Na2GaAlO4 [I-4]; MACE-MPA-0 (machine-learned potential); volume: 13.2 Å³ per atom
Y2CuZnAs2O2 [P-4m2], under biaxial strain of +2.4% in the (110) plane; MACE-MPA-0 (machine-learned potential); volume: 17.2 Å³ per atom
AlB2-type MgB2; WC; volume: 9.7 Å³ per atom; vs experiment: volume 9.68 Å³/atom (diffraction)
HfZr3Pd2 [P4mm]; GGA-PBEsol; volume: 19.3 Å³ per atom
MgZr3 [P6_3/mmc]; LDA; volume: 20.9 Å³ per atom
Ag2SiTe3 [Imm2]; r²SCAN; volume: 30.5 Å³ per atom
Pd2GeO6 [C2/m]; rVV10; volume: 11.7 Å³ per atom
Nb7Pt [I4/mmm]; r2SCAN+SOC; volume: 17.5 Å³ per atom
InAlO3 [R3m], at 6 GPa; LDA; volume: 10.3 Å³ per atom
PdNiSi4 [R-3m]; HSE; volume: 14.4 Å³ per atom
Sr2CuPdCl8 [Fmmm]; HSEsol (remark: not the ground state); volume: 24.4 Å³ per atom
CaPtGe [Imm2]; r2SCAN+SOC; volume: 19.7 Å³ per atom; vs experiment: CaPtGe (Pnma): volume 19.59 Å³/atom (diffraction)
Ba2P [I4_1/amd]; HSE; volume: 48.8 Å³ per atom
MoNb2N3 [P6_3/mmc]; vdW-DF3-opt2; volume: 10.4 Å³ per atom
MnAl2Te4 [I-42m]; HSE; volume: 32.1 Å³ per atom
Zr3Nb3C4 [C2]; optPBE-vdW; volume: 14.3 Å³ per atom
Ga4PSb3 [Cm], under biaxial strain of -0.8% in the (001) plane; r²SCAN; volume: 26.3 Å³ per atom
TiNbGaAl [Pmmm], under biaxial strain of -1% in the (100) plane; optB86b-vdW; volume: 15.9 Å³ per atom
CdZn3S4 [P-4m2]; Stillinger-Weber (force field); volume: 21.0 Å³ per atom
CuAl2-type FeGe2; GGA-PBEsol; volume: 13.7 Å³ per atom
InAl3Ga3P4Sb3 [Cm]; GGA-PBEsol; volume: 24.2 Å³ per atom
CdZnPbO4 [Imma]; GGA-PBEsol; volume: 13.4 Å³ per atom
RuMoCN [Amm2]; GGA-PBEsol; volume: 9.9 Å³ per atom
NbGaF6 [P312], -0.8% biaxial strain in the (0001) plane; rMS-RPBEl; volume: 20.9 Å³ per atom
Ta8Pd [I4/mmm], at 3 GPa; HSE; volume: 17.4 Å³ per atom
Ga3AlPAs3 [Pmm2], under biaxial strain of -3% in the (001) plane; r²SCAN; volume: 21.4 Å³ per atom
OF2 [I4_1/amd]; rVV10 (remark: doubtful: two programs disagree under rVV10); volume: 15.7 Å³ per atom
BaAgAuS2 [Cmme]; optPBE-vdW; volume: 23.9 Å³ per atom
BaPdBiO6 [P312]; rMS-RPBEl; volume: 16.9 Å³ per atom
GaAl3SbAs3 [Pmm2]; HSE; volume: 24.4 Å³ per atom
scheelite-type CaMoO4 [I4_1/a], under biaxial strain of +2% in the (001) plane; MACE-MPA-0 (machine-learned potential); volume: 14.1 Å³ per atom; vs experiment: unstrained CaMoO4 (I41/a): volume 12.98 Å³/atom (diffraction)
Au3Cu2 [C2/m]; HSE; volume: 15.5 Å³ per atom